Simulation summary

compound, space group, system, method, result, experiment
BiSbN2F2, C2/c, -, PBE+D3(BJ), lattice constant a 7.164 Å; lattice constant b 11.76 Å; lattice constant c 5.493 Å; density 7.351 g/cm³; mean distance to the nearest neighbour 2.102 Å; β of the conventional cell 129.2 °, -
CdZn2Te3 (cadmium zinc telluride), P63mc, "In-on-Zn substitution (InZn) (site 1 of 2), 1 out of 12", DFT-r2SCAN, lattice constant a 4.452 Å; lattice constant c 21.96 Å; mean distance from the doped site to its 4 nearest neighbours 2.927 Å; change in volume per atom 2.238 %, -
NbMoS2Se2, P3m1, at a (0001) biaxial strain of -0.8%, PBE+D3(BJ), lattice constant a 3.260 Å; lattice constant c 12.35 Å, -
rock-salt ThN, Fm-3m, "Cl-on-N substitution (ClN), 1 out of 16", DFT-r2SCAN, lattice constant a 5.199 Å; mean distance from the doped site to its 6 nearest neighbours 2.745 Å; change in volume per atom 1.744 %, -
LaRhSi3 (lanthanum rhodium silicide), I4mm, -, DFT-PBEsol, lattice constant a 4.239 Å; lattice constant c 9.795 Å, "a = 4.269, c = 9.836 Å (BaNiSn3-type tetragonal, 300 K, powder X-ray diffraction)"
Nd3InN (neodymium indium nitride), Pm-3m, -, DFT-PBEsol, lattice constant a 4.883 Å; density 8.011 g/cm³; mean distance to the nearest neighbour 2.643 Å; mean distance from Nd to its 2 nearest neighbours 2.441 Å, a = 4.98 Å (diffraction)
Sr-Ca-Hg-Sn compound SrCa3Hg2Sn2, P-4m2, -, DFT-PBE, lattice constant a 5.535 Å; lattice constant c 7.733 Å, -
Hf2TaS5Se, P3m1, -, PBE+D3(BJ), lattice constant a 3.527 Å; lattice constant c 17.45 Å, -